First-principles data

At the r²SCAN level, In6PSb3As2 in C2 shows a volume of 31.2 Å³/atom. According to r²SCAN, GaCu2BSe4 in I-4, No. 82 (remark: without LO-TO splitting) has a highest zone-center phonon of 531 cm-1. According to N12, B2NP in P3m1, No. 156 (remark: doubtful) has a mean electronic relative permittivity of 7.938 and a long-wavelength refractive index (mean over directions) of 2.817. According to GGA-PBEsol, SbGa3P4 in P3m1 has a lowest optical phonon at the zone centre (negative if imaginary) of -31.08 cm⁻¹. According to LAK, W7Mo2 in P-3m1, No. 164 (in the unit cell of Ti2W7) has a density of states within about 0.2 eV of the Fermi level of 0.348 states/eV per atom. According to r²SCAN, barium zincate (BaZnO2) in Cmcm, No. 63 (ε_biax = +1% in the (010) plane) has a lattice constant a of 3.513 Å, a lattice constant b of 11.90 Å, a lattice constant c of 6.005 Å, a density of 6.212 g/cm³, a mean distance to the nearest neighbour of 2.179 Å and a shortest distance from Zn to its first shell of neighbours of 1.971 Å. At the GGA-PBEsol level, NiSi2 in Fm-3m (+2% uniaxial strain along [110]) shows a resistivity at 300 K of 11.0 μΩ cm. When unstrained NiSi2 (Fm-3m) is measured, the resistivity is 50 μΩ cm (approximate value, silicide formed at 750 C). According to r2SCAN+D3(BJ), AlInS2 in Ima2, No. 46 has a mean electronic relative permittivity of 7.611 and a long-wavelength refractive index (mean over directions) of 2.759. According to r²SCAN, Hf2MgCaO6 in Imm2, No. 44 has a density of 7.025 g/cm³, a mean distance to the nearest neighbour of 2.080 Å, a lattice constant a of 5.726 Å, a lattice constant b of 7.846 Å, a lattice constant c of 5.445 Å and a mean distance from the Mg site to its 5 nearest neighbours of 2.148 Å. According to r2SCAN+rVV10, Pt3TiS6Te2 in P3m1, No. 156 (remark: doubtful: it includes the strain energy of another functional's geometry) has a formation energy of -0.29 eV/atom. At the PET-OMat-S (machine-learned potential) level, NbBa2S2Se2 in I4/mmm, No. 139 shows an elastic constant C44 of 18.39 GPa, a Poisson's ratio (Hill average) of 0.281, a longitudinal speed of sound in a polycrystal of 4.238 km/s, a transverse speed of sound in a polycrystal of 2.338 km/s and an elastic Debye temperature of 255.5 K. According to r2SCAN+D4, Cd5STe4 in R3m (on the lattice of Hg5STe4) has a calculated band gap of 0.72 eV. At the BLYP level, AgPtW in P4/nmm, No. 129 shows a calculated band gap of 0.00 eV. According to GGA-PBEsol, La2Mn2O3S2 in I4/mmm (on the lattice of La2Fe2O3S2) has a density of states within about 0.2 eV of the Fermi level of 0.430 states/eV per atom, a spin polarisation near the Fermi level of -9.19 % and a largest spin moment on one atom of 3.105 μB. At the PET-OMat-S (machine-learned potential) level, Ba2N2I in C2/c, No. 15 (remark: without LO-TO splitting) shows a highest zone-center phonon of 1272 cm-1. According to GGA-PBEsol, Al2GaP3 in P3m1, No. 156 (+3% [0001] uniaxial strain) has an energy relative to the unstrained cell of 8.330 meV/atom and a uniaxial stress, positive in tension of 4.438 GPa. According to GGA-PBEsol, Mg2SeTe in P3m1, No. 156 (ε_biax = -0.5% in the (0001) plane) has an energy relative to the unstrained cell of 0.309 meV/atom and a mean in-plane stress, positive in tension of -0.328 GPa. At the r2SCAN+rVV10 level, α-PbO in P4/nmm (+1.5% uniaxial strain along [001]) (remark: doubtful: the pseudopotential, basis or grid may have caused an error) shows an energy relative to the unstrained cell of 0.051 meV/atom and a uniaxial stress, positive in tension of 0.276 GPa. At the HSE06+D3(BJ) level, 1T-TaS2 in P-3m1 (-1.2% biaxial strain in the (0001) plane) shows a volume of 17.7 Å³/atom. In the lab, unstrained TaS2 (Fmm2) shows a volume of 35.06 Å³/atom (diffraction). According to GGA-PBEsol, barium oxide (BaO) in P6_3/mmc, No. 194 has a volume of 24.1 Å³/atom. At the PET-OMat-S (machine-learned potential) level, In4P3Sb in I-42m, No. 121 (remark: without LO-TO splitting) shows a highest zone-center phonon of 302 cm-1. At the HLE17 level, ZnHgCd2S4 in R3m, No. 160 (under uniaxial strain of +3% in the [1-100] direction, other dimensions fixed) shows a calculated smallest direct gap of 1.442 eV. According to SCAN, zircon-type yttrium orthovanadate (remark: doubtful: it includes the strain energy of another functional's geometry) has a formation energy of -3.38 eV/atom. At the optB86b-vdW level, YCo2GeAs in Fmm2 shows a magnetic moment of 0.25 μB/atom.